tetragonal zinc titanium nitride (I-42d, no. 122), neutral F interstitial, 40-atom cell / DD-RSH-CAM / calculated widest gap near the Fermi level 2.314 eV / calculated gap between filled and empty levels 0.533 eV / largest spin moment on one atom 0.452 μB
tetragonal barium titanate, Hf-for-Ti substitution, 12.5% Hf / DFT-LDA / calculated widest gap near the Fermi level 1.926 eV / calculated gap between filled and empty levels 1.926 eV [measured: undoped BaTiO3 (tetragonal, P4mm): band gap 3.2 eV (approximate)]
Sr3CaIrO6 (R-3c), N substituting for O, 1 in 24 / HSE06 hybrid DFT (remark: doubtful: the cells may differ in a second way, such as a distortion that only some of them made, so their differences needn't come from the stated change) / calculated widest gap near the Fermi level 1.827 eV / calculated gap between filled and empty levels 1.381 eV
tetragonal Cd2GeSe4 (I-4, no. 82), S-for-Se substitution, 1 in 20 / HSE06 hybrid DFT / calculated widest gap near the Fermi level 1.946 eV / calculated gap between filled and empty levels 1.946 eV
RbZn2BO3Br2 (R32) / DD-RSH-CAM / calculated widest gap near the Fermi level 7.615 eV / calculated gap between filled and empty levels 7.615 eV [measured: optical gap 5.79 eV (UV absorption edge)]
β-CuCNS (R3m, no. 160), Hf-for-Cu substitution, 1 in 8 / WC / calculated widest gap near the Fermi level 1.308 eV / calculated gap between filled and empty levels 0.296 eV [measured: undoped CuCNS (beta, hexagonal (rhombohedral), R3m): band gap 3.6 eV (powder, UV-visible absorption)]
monoclinic Mg2Zn6S7Se (Cm, no. 8), neutral vacant S site (site 4 of 7), 32-atom cell / DFT (PBEsol) / calculated widest gap near the Fermi level 1.832 eV / calculated gap between filled and empty levels 1.832 eV
monoclinic LaAlTa2O8 (Cm, no. 8) / GW (G0W0@r²SCAN) / calculated widest gap near the Fermi level 5.329 eV / calculated gap between filled and empty levels 5.329 eV
rhombohedral Ga4Al3Sb7 (R3, no. 146) / HSE06 hybrid DFT / calculated widest gap near the Fermi level 1.337 eV / calculated gap between filled and empty levels 1.337 eV
orthorhombic InGa3P2As2 (Pmm2, no. 25), Pb-for-In substitution (next to 2 As and 2 P), 1 in 4 / HSE06 hybrid DFT / calculated widest gap near the Fermi level 0.844 eV / calculated gap between filled and empty levels 0.000 eV
triclinic BaBiSe3 (P-1, no. 2), neutral vacant Se site (4-fold site), 30-atom cell / HSE06 hybrid DFT / calculated widest gap near the Fermi level 1.321 eV / calculated gap between filled and empty levels 1.321 eV [measured: undoped BaBiSe3 (orthorhombic BaBiSe3 type, P212121): band gap 0.9 eV (powder, 300 K, diffuse reflectance)]
CsCdTlCl6 (P312), neutral Cl vacancy, 27-atom cell / HSE06 hybrid DFT / calculated widest gap near the Fermi level 1.871 eV / calculated gap between filled and empty levels 1.037 eV / net spin moment of the cell 1 μB / largest spin moment on one atom 0.309 μB